Calculated properties

r2SCAN+U run on ZnV2O6 in Pbcn finished: V/N = 10.0 Å3/atom; vs experimental value: ZnV2O6 (C2): volume = 11.07 Å³/atom (diffraction)
HSE06 run on Ba6N3Br2F in C2/m finished: theoretical bandgap energy = 1.95 eV
HSE06 run on tetralithium pyrophosphate in P-1 finished: theoretical smallest valence-to-conduction band separation at the same k-point = 7.69 eV, density = 2.34 g/cc, E_hull (compound itself excluded from the hull) = -10 meV/atom
r2SCAN+rVV10 run on CdInAsS in R3m finished: density = 5.20 g/cc, E_hull (compound itself excluded from the hull) = 20 meV/atom, atomisation energy per atom = 3.08 eV/atom
r2SCAN run on Li6CrH8 in Fm-3m finished: magnetic moment = 0.27 Bohr magnetons per atom
r2SCAN run on HfZrO4 in P21/c finished: V/N = 12.7 Å3/atom
r2SCAN run on ThRu2 in Fd-3m (remark: the magnetic order is undecided) finished: magnetic moment = 0.04 Bohr magnetons per atom
HSE06 run on palmierite-type Ba3Nb2O8 finished: theoretical smallest valence-to-conduction band separation at the same k-point = 6.22 eV
r2SCAN+rVV10 run on BaCd2O3 in Pmmn finished: modulus of rigidity (G) = 36 GPa, modulus of elasticity in tension = 97 GPa
r2SCAN run on MgMoN2 in P63/mmc, species: H2O, start: crystal finished: negative of the reaction energy for H2O uptake = 1.80 eV per molecule, relative mass taken up as H2O in the first step = 12.2 %
r2SCAN+rVV10 run on Li2SrSnTe4 in I-42m finished: modulus of rigidity (G) = 13 GPa, modulus of elasticity in tension = 35 GPa
BEEF-vdW against the same mixture relaxed again run on HfCuSi2 in P4/nmm, compare: mixture finished: BEEF-vdW decomposition energy ΔEd (compound minus competing-phase mixture) = 3 meV/atom
HSE06 run on Cs2Ca2TeO6 in R-3 finished: theoretical bandgap energy = 4.35 eV
r2SCAN+U run on MgCoF6 in R-3m, no spin finished: V/N = 10.1 Å3/atom
r2SCAN run on Ni3Cu2Ga in P4/mmm finished: modulus of rigidity (G) = 58 GPa, modulus of elasticity in tension = 158 GPa
r2SCAN run on Ba3MgTaNbO9 in P3m1 finished: bulk modulus K = 144 GPa